filled skutterudite LaRu4As12 (Im-3): theory against experiment

### Lattice constant a
| source | value | notes |
|---|---|---|
| GGA-PBEsol | 8.499 Å | calculated |
| r2SCAN meta-GGA | 8.545 Å | calculated |
| expt. | 8.508 Å | - |

### Band gap
| source | value | notes |
|---|---|---|
| r2SCAN meta-GGA | 0.00 eV | calculated |
| GGA-PBE | 0.00 eV | calculated |
| rSCAN | 0.00 eV | calculated |
| GGA-PBEsol | 0.00 eV | calculated |
| PW91 | 0.00 eV | calculated |
| expt. | 0 eV | filled skutterudite, a metal, no gap |

### Debye temperature
| source | value | notes |
|---|---|---|
| GGA-PBE | 387.9 K | calculated |
| PET-OMAD-S (machine-learned potential) | 396.4 K | calculated |
| r2SCAN meta-GGA | 410 K | calculated |
| expt. | 355 K | polycrystal, calorimetric, relaxation calorimetry |